r²SCAN run on Sc2NiAg (P4/mmm) finished: mean energy of a set of vacancies = 1.04 eV
HSE run on triclinic Mg8Al8AsO8N7 (P1) finished: calculated band gap = 3.38 eV
r²SCAN run on orthorhombic SrIrO3 (Cmcm) finished: shear modulus = 84 GPa, Young's modulus = 217 GPa
r²SCAN run on orthorhombic FeVO4 (Cmcm) finished: net moment = 0.00 μB per atom
r²SCAN run on tetragonal CaPtGa5 (P4/mmm) finished: calculated band gap = 0.00 eV
r²SCAN run on SrHf15Ti16Al16 (P-3m1) finished: largest atomic moment = 0.61 μB, magnetisation = 0.00 T, size of the spin polarisation at Fermi level = 0.00 %, lead of parallel spins over the best other order = -9 meV per magnetic atom
r²SCAN run on La2InN (Cmcm) finished: density = 6.91 g/cm³, energy above competing phases = 45 meV/atom, cohesive energy = 4.83 eV/atom, states at Fermi level = 0.56 per eV per atom
the study of a defect in HSE06 (with r2SCAN's lattice and size correction) run on monoclinic Y2MoO6, Mn on Y's site finished: defect's donor level by HSE06, below the conduction-band bottom = 2.51 eV, defect's deepest level by HSE06, from the nearer band edge = 1.16 eV
r²SCAN run on B2 YPd (111) finished: work function = 3.12 eV
r2SCAN with independent particles and HSE06's gap run on triclinic Sr24Hf6O35Te (P1), gap: HSE06, wavelength: 589, thickness: 500 finished: spread of the onset of absorption between polarisations = 0.44 eV, absorption coefficient at 589 nm = 0.00 per μm, limiting solar efficiency of a film 500 nm thick = 0.0 %, electronic permittivity by independent particles = 3.73, Abbe number = 31.2
GGA-PBEsol run on orthorhombic VCoAl (Cmcm) finished: net moment = 0.00 μB per atom
r²SCAN run on orthorhombic Pt3Sn2Sb (Cmcm) finished: bulk modulus = 143 GPa
r2SCAN+rVV10 run on Cu2ZnGeTe4 (I-4), (112) surface finished: surface energy = 0.53 J/m²
r2SCAN+U run on orthorhombic YbMnO3 finished: volume = 10.9 Å³ per atom [experiment: volume = 11.02 Å³/atom (diffraction)]
r²SCAN run on Hf3Rh4 (R-3), (10-10) surface finished: work function = 4.05 eV
r²SCAN run on orthorhombic Mo2O4(P2O7) (Pnma) finished: volume = 14.2 Å³ per atom [experiment: volume = 13.79 Å³/atom (diffraction)]
r²SCAN run on Rh4GaSi3 (R3) finished: shear modulus = 77 GPa, Young's modulus = 205 GPa
G0W0 with the Bethe-Salpeter equation (from r2SCAN) run on zircon-type HfSiO4 (remark: estimated for the indirect exciton, with the direct one at 7.44 eV) finished: calculated optical gap by G0W0 and the Bethe-Salpeter equation = 7.06 eV [experiment: HfSiO4 (amorphous): band gap = 6.0 eV]
r²SCAN run on orthorhombic Mg15Hf48CrN16 (Fmm2) (remark: the magnetic order is undecided) finished: largest atomic moment = 3.26 μB, magnetisation = 0.00 T, size of the spin polarisation at Fermi level = 0.00 %, lead of parallel spins over the best other order = -2 meV per magnetic atom
r2SCAN+rVV10 run on monoclinic Hg2Cd2ZnTe5 (Cm) finished: volume = 33.3 Å³ per atom
r2SCAN+rVV10 run on monoclinic CsAuSiS3 (C2/m) finished: volume = 28.0 Å³ per atom
r²SCAN run on tetragonal Ni3Pt4Sn (001) (I4/mmm) finished: adsorption energy of H by r2SCAN = -0.42 eV, adsorption energy of S by r2SCAN = -0.81 eV, adsorption energy of H less that of S by r2SCAN = 0.39 eV
r2SCAN+rVV10 run on BaInBi (Pnma) finished: net moment = 0.00 μB per atom
r²SCAN run on triclinic KMo2SbO8 (10-1) (P-1) (remark: perhaps lowered by a distortion) finished: surface energy = 0.28 J/m²